Calculated properties

| Formula | Space group | System | Functional | Remark | Result | measured |
|---|---|---|---|---|---|---|
| rhombohedral CsICl6 | R-3 | -4.5% biaxial strain in the (0001) plane | DFT (PBEsol) | - | average volume per atom 27.9 Å3/atom | - |
| rhombohedral Sb2Ga3P4As | R3m | - | r2SCAN meta-GGA | - | calculated E_gap 0.00 eV | - |
| monoclinic Y2FeC2 | C2/m | +3% biaxial strain in the (001) plane | MS-PBEl | doubtful: the cells may be in different spin or electronic states, so their differences needn't come from the stated change | magnetic moment per atom 0.17 μB/atom | - |
| rhombohedral Sc4Ir2Zn | R-3m | - | r2SCAN meta-GGA | - | cell parameter a 4.586 Å; unit cell dimension c 21.98 Å; ρ_calc 7.834 g/cc; average nearest-neighbor distance 2.742 Å | - |
| orthorhombic InCuO | Cmme | at 2.5 GPa | optB88-vdW | - | average volume per atom 16.4 Å3/atom | - |
| monoclinic C6H6BFO2 | P2_1/c | -1% biaxial strain in the (010) plane | HSE06+D3 | - | average volume per atom 9.4 Å3/atom | unstrained C6H6BFO2 (P21/c): volume = 9.74 Å³/atom (100 K, diffraction) |
| cubic CoRu2Sb | Fm-3m | +2% biaxial strain in the (111) plane | DFT (PBEsol) | - | orbital magnetic moment of the most magnetic element 0.150 μ_B; energy relative to the unstrained structure 13.36 meV/atom; direction-averaged in-plane stress σip (positive for tension) 7.564 GPa | - |
| URhGa5 | P4/mmm | +0.8% uniaxial strain along [100] | r2SCAN meta-GGA | - | min. optical phonon freq. at Γ (imag. as negative) 98.20 cm-1 | - |